HSE06@PBE predicts that In3GaSe4 in Cm (+2.4% uniaxial strain along [010]) has a calculated band gap E_g of 0.62 eV.
r²SCAN gives NiCu in P4/nmm (remark: doubtful) a total magnetic moment per atom of 0.30 μ_B/atom.
r²SCAN gives NiCr2O4 in Fd-3m (-2.25% uniaxial strain along [001]) a mean density of states in a window of roughly ±0.4 eV centred on E_F of 0.360 states/eV per atom, a spin polarisation in the vicinity of the Fermi level of 100 % and a maximum spin magnetic moment on a single atom of 2.811 Bohr magnetons. In the lab, unstrained NiCr2O4 (Fddd) shows an ordered moment of 1.83 μB (for Ni, 2 K, neutron powder diffraction).
GGA-PBEsol predicts that Sr₂HfTiO₆ in Amm2 has an E_f of -3.39 eV/atom.
HSE06@PBE gives Al₃As₂Sb in Imm2 (+2% biaxial strain parallel to (001)) a calculated band gap E_g of 1.65 eV.
GGA-PBEsol predicts that ordered Al₀.₈Ga₀.₂N in R3m (-0.8% biaxial strain parallel to (0001)) has a (0001) out-of-plane strain of 0.312 %.
DFT-LDA predicts that NaNO3 in R32 has an atomic volume of 11.8 Å^3/atom. Measurements on NaNO3 (R-3c) find a volume of 12.69 Å³/atom (diffraction).
PET-OMat-S (machine-learned potential) gives GaIn₅N₆ in P6̄m2 a shear modulus (VRH average) of 54.83 GPa, a VRH Young's modulus of 143.8 GPa, an elastic constant C11 of 209.1 GPa, an elastic constant C12 of 124.4 GPa, an elastic constant C13 of 85.75 GPa and an elastic constant C33 of 158.8 GPa.
GW (G₀W₀@PBE) predicts that AlGa₂Sb₃ in I4̄m2 has a calculated band gap E_g of 1.07 eV.
GGA-PBEsol predicts that alpha-AlF₃ (+2% biaxial strain parallel to (0001)) has a calculated E_g^dir of 7.522 eV. Experimentally, unstrained AlF3 (R-3c) has a band gap of 11.0 eV (approximate value).
PET-OMat-S (machine-learned potential) predicts that Ir₃Ni₃GeSi₂ in P6̄ (-0.75% biaxial strain parallel to (0001)) has an energy relative to the unstrained structure of 0.972 meV atom⁻¹ and a mean in-plane stress (negative in compression) of -1.678 GPa.
PBE+D3 gives a sheet of Ga₂STe₂ (remark: doubtful) a work function Φ of 5.53 eV.
MEAM (force field) predicts that MnCo₇ in P4/mmm (+1% biaxial strain parallel to (110)) has an atomic volume of 11.2 Å^3/atom.
LDA+SOC gives B2 RuAl in Pm-3m (+2.4% uniaxial strain along [001], other dimensions held) a mean density of states in a window of roughly ±0.2 eV centred on E_F of 0.820 states/eV per atom and an avg. Fermi velocity v_F of 5.299 10⁵ m/s.
r²SCAN predicts that SrCaSn₂O₆ in Fm3̄m has an effective mass of electrons of 0.23 m_0.
r²SCAN gives Na6S5O in P31m a calculated E_g^dir of 1.582 eV.
DFT-LDA gives Li2NbTaO6 in R3 (on the lattice of Li2NbBiO6) (remark: doubtful) an effective mass of electrons of 2.68 m_0.
GGA-PBE gives Ba₄SnZr₅O₁₅ in Cmmm a softest optical mode frequency at q = 0 (negative if unstable) of -143.4 1/cm.
GGA-PBE predicts that LaScAl₂O₆ in P4/mmm (external pressure of 10 GPa) has a change in cell volume of -4.515 %.
mBJ gives Ga3PAs2 in Cmc21 an effective mass of electrons of 0.19 m_0.
GGA-PBEsol predicts that Sr₃Al₂Sn₂ in Immm (+4.5% biaxial strain parallel to (001)) has a longest Sn–X distance (X = first-shell neighbor) of 2.764 Å and a (001) out-of-plane strain of -2.147 %.
GGA-PBE gives ordered Al₀.₅In₀.₅ in P4/mmm (ε_[001] = +4.5%, uniaxial) a calculated band gap E_g of 0.00 eV.
PET-OMat-S (machine-learned potential) predicts that ordered NaCl₀.₈Br₀.₂ in I4/mmm (in the unit cell of Ag₅Cl₄Br) (remark: without LO-TO splitting) has an ω_max(Γ) of 238 1/cm.
AM05 predicts that BiScO₃ in P4mm (external pressure of 5 GPa) (remark: doubtful: it includes the strain energy of another functional's geometry) has an enthalpy relative to the R3c phase of 104.5 meV atom⁻¹.